DFT results

At the HSE06 level, tetragonal CdPb4S3Se2 (I4/mmm, No. 139) shows a calculated electronic band gap of 0.9 eV.
According to HSE06, cubic Ga4MnO8Zn (F-43m, No. 216) (-2% biaxial strain in the (111) plane) has a calculated electronic band gap of 2.9 eV.
According to r2SCANh, monoclinic ordered In0.6Ga0.4As (C2, No. 5) has a calculated electronic band gap of 0.8 eV.
According to HSE06, trigonal GeMgO6Te (P312, No. 149) has a calculated electronic band gap of 4.7 eV.
At the HSE06 level, monoclinic ordered SrMg0.5Cd1.5 (Cm, No. 8) shows a calculated electronic band gap of 0.0 eV.
At the HSE06 level, a 2D sheet of In2SSb2Te5 (on the lattice of Bi2Sb2STe5) shows a calculated electronic band gap of 0.2 eV.
At the HSE12s level, In2Ga2AsSb3 (R-3m) shows a calculated electronic band gap of 0.0 eV.
According to HSE06+D3, body-centered cubic argon has a calculated electronic band gap of 10.2 eV. In experiments on Ar (Fm-3m), the band gap is 14.16 eV (limit of the j=3/2 exciton series).
At the HSE06+D3(BJ) level, trigonal Ga2SSb2Se5 (P-3m1, No. 164) (+0.5% uniaxial strain along [11-20]) shows a calculated electronic band gap of 0.0 eV.
At the r²SCAN level, rhombohedral Al2O6SnZn (R3, No. 146) shows a calculated electronic band gap of 3.3 eV.
According to HSE06, triclinic Ag5In2 (P-1, No. 2) has a calculated electronic band gap of 0.0 eV.
According to revM11, orthorhombic CdHg3S2Se2 (Cmm2, No. 35) has a calculated electronic band gap of 4.6 eV.
At the HSE06+D3 level, orthorhombic Freon 13 (Cmc21, No. 36) (at 4.5 GPa) shows a calculated electronic band gap of 8.8 eV.
According to GW (G0W0 from r2SCAN), cubic SrTiO3 (Pm-3m) (-1.2% biaxial strain in the (111) plane) has a calculated electronic band gap of 3.5 eV. Measurements on unstrained SrTiO3 (Pm-3m) find a band gap of 3.2 eV (298 K).
At the GW (G0W0 from HSE06) level, monoclinic hafnium germanate (C2/m, No. 12) (on the lattice of TiGeO4) shows a calculated electronic band gap of 6.5 eV.
According to HSE06, tetragonal AgCaPdSn2 (I-4m2, No. 119) has a calculated electronic band gap of 0.0 eV.
At the B3PW91 level, CdZn3Se3Te (Imm2) shows a calculated electronic band gap of 1.8 eV.
At the PBEsol+DMFT level, orthorhombic C2FeSc (Amm2, No. 38) (+1.6% biaxial strain in the (001) plane) shows a calculated electronic band gap of 0.0 eV.
At the PBEsol level, TlCdCrCl6 (P312) shows a calculated electronic band gap of 1.6 eV.
At the r2SCANh level, tetragonal CaN2Zr (P4/nmm, No. 129) shows a calculated electronic band gap of 2.6 eV.
At the vdW-DF-C09 level, monoclinic CCl3F3Si (C2/m, No. 12) (+0.8% uniaxial strain along [100]) shows a calculated electronic band gap of 6.3 eV.
At the LDA level, monoclinic GeHfSiTi (P21/m, No. 11) (+2.4% biaxial strain in the (001) plane) shows a calculated electronic band gap of 0.0 eV.
At the HSE06 level, rhombohedral Cu5Rh (R32, No. 155) shows a calculated electronic band gap of 0.0 eV.
According to r²SCAN, cubic lead disulfide (Fm-3m, No. 225) has a calculated electronic band gap of 0.0 eV.